First-principles data

Q: What does PBEsol give for orthorhombic Ba2Lu2O5 (Ima2) (+1.5% biaxial strain in the (100) plane)?
A: The theoretical band gap is 2.4 eV.

Q: What does AM05 give for anti-CdI2-type CTa2?
A: The theoretical band gap is 0.0 eV.
When it is measured, the band gap is 0 eV (a metal, no gap).

Q: What does HSE06 give for orthorhombic AsW (Cmcm) (+3% biaxial strain in the (001) plane, other dimensions held)?
A: The theoretical band gap is 0.0 eV.

Q: What does PBEsol+D3(BJ) give for trigonal Bi2S4Zn (P-3m1)?
A: The theoretical band gap is 0.4 eV.

Q: What does HSE06 give for chalcopyrite MgP2Si (I-42d) (-3% uniaxial strain along [110])?
A: The theoretical band gap is 2.1 eV.
Experiment gives unstrained MgP2Si (chalcopyrite, I-42d) a band gap of 2.34 eV (UV-vis-NIR transmittance).

Q: What does DD-r2SCANH give for monoclinic Al3InSTe5 (Cm)?
A: The theoretical band gap is 1.8 eV.

Q: What does HSE06 give for Mg2AuInS4 (I-42m) (+3% biaxial strain in the (001) plane)?
A: The theoretical band gap is 2.2 eV.

Q: What does rMS-RPBEl give for cubic Mg2NY6 (Fm-3m)?
A: The theoretical band gap is 0.0 eV.